Simulation summary

[PBEsol] Zn2SeS [P6_3mc, #186]: static dielectric constant = 10
[PBE] 2H-zinc sulphide, +2% biaxial strain in the (10-10) plane: volume = 21 Å³ per atom [measured: unstrained ZnS (P63mc): volume = 19.81 Å³/atom (diffraction)]
[Stillinger-Weber (force field)] Zn5HgTe6 [P3m1, #156]: bulk modulus = 50 GPa
[PET-MAD-S 1.6 (machine-learned potential)] TaNb3N4 [P-6m2, #187]: formation energy = -1.3 eV per atom
[PBE] CoNiAl2 [P4/mmm, #123], +3% shear strain between [100] and [001]: mean distance to the nearest neighbour = 2.460 Å, shortest distance from Al to its first shell of neighbours = 2.454 Å, longest distance from Al to its first shell of neighbours = 2.897 Å
[Stillinger-Weber (force field)] HgZn3Se2Te2 [Pmm2], -1% biaxial strain in the (001) plane: volume = 27 Å³ per atom
[r2SCAN] GeSiO4 [P321, #150], at 9 GPa: theoretical smallest direct gap = 5.033 eV
[PBE+rVV10L] Zr2V2WRe [C2/m]: density of states within about 0.2 eV of the Fermi level = 0.803 states/eV per atom
[LDA] potassium telluride [P6_3/mmc, #194]: volume = 34 Å³ per atom [measured: K2Te (Fm-3m): volume = 46.50 Å³/atom (diffraction)]
[PBE] SiGe [P-6m2, #187], -1.5% biaxial strain in the (10-10) plane: energy relative to the unstrained cell = 5.725 meV/atom, mean in-plane stress, positive in tension = -2.828 GPa
[PET-MAD-S 1.6 (machine-learned potential)] Ga3PAs2 [P6_3mc, #186], +1.6% biaxial strain in the (10-10) plane: energy relative to the unstrained cell = 5.379 meV/atom, mean in-plane stress, positive in tension = 2.347 GPa
[rev-vdW-DF2] FeI2 [P-3m1], +2% uniaxial strain along [11-20]: theoretical band gap = 0.0 eV
[MACE-MPA-0 (machine-learned potential)] WMoZn12 [R-3m, #166] (remark: without LO-TO splitting): highest zone-center phonon frequency = 264 cm⁻¹
[r2SCAN+rVV10+SOC] ZrSnSe3Te, sheet, +3% biaxial strain in its plane: density of states within about 0.2 eV of the Fermi level = 0.194 states/eV per atom, energy relative to the unstrained cell = 17.07 meV/atom, mean in-plane stress, positive in tension = 1.950 N/m
[revPBE] vanadium disulfide [Pa-3, #205], +2% biaxial strain in the (001) plane (remark: doubtful): density of states within about 0.4 eV of the Fermi level = 0.932 states/eV per atom, spin polarisation near the Fermi level = 47.98 %
[r2SCAN] cubic tantalum carbide (remark: without LO-TO splitting): highest zone-center phonon frequency = 523 cm⁻¹